Computed values

Compound & Symmetry & Case & Functional & Remark & Result & experiment \\
\hline
CaOSeZn & #186 & - & SevenNet-0+D3(BJ) (machine-learned potential) & - & G$_{VRH}$ 31.59 GPa; E$_{Hill}$ 82.57 GPa; elastic tensor component C$_{11}$ 117.3 GPa; elastic tensor component C$_{12}$ 54.08 GPa; elastic tensor component C$_{13}$ 48.40 GPa; elastic tensor component C$_{33}$ 106.1 GPa & - \\
AlAs$_{3}$GaIn$_{2}$P & #8 & - & DFT (PBEsol) & - & volume 24.6 Å³/atom & - \\
Cr$_{3}$Ta$_{4}$ & #191 & +3.6% uniaxial deformation along [0001], cell otherwise fixed & r2SCAN meta-GGA & - & electronic DOS in a window of about ±0.2 eV centered on the Fermi energy 0.749 states/eV per atom; E(ε) − E(0) 23.00 meV atom⁻¹; uniaxial stress (tension positive) 12.71 GPa & - \\
NbPt$_{2}$ & #71 & +1.6% (001) biaxial strain & DFT (PBEsol) & - & volume 15.9 Å³/atom & unstrained NbPt2 (Immm): volume = 15.60 Å³/atom (diffraction) \\
Ba$_{2}$PbS$_{3}$ & #164 & - & DFT (PBEsol) & - & G$_{VRH}$ 26.67 GPa; E$_{Hill}$ 67.99 GPa; elastic tensor component C$_{11}$ 83.53 GPa; elastic tensor component C$_{12}$ 27.76 GPa; elastic tensor component C$_{13}$ 39.27 GPa & - \\
PSbSiZn & #9 & -0.75% (001) biaxial strain & r2SCAN meta-GGA & without LO-TO splitting & highest-frequency Γ mode without LO–TO splitting 461 cm⁻¹ & - \\
CuMo$_{4}$RuW$_{2}$ & #47 & - & DFT (PBEsol) & - & volume 14.8 Å³/atom & - \\
nickel mononitride (NiN) & #216 & - & r2SCAN meta-GGA & - & electronic DOS in a window of about ±0.2 eV centered on the Fermi energy 0.871 states/eV per atom; avg. Fermi velocity v$_{F}$ 5.092 10⁵ m/s & - \\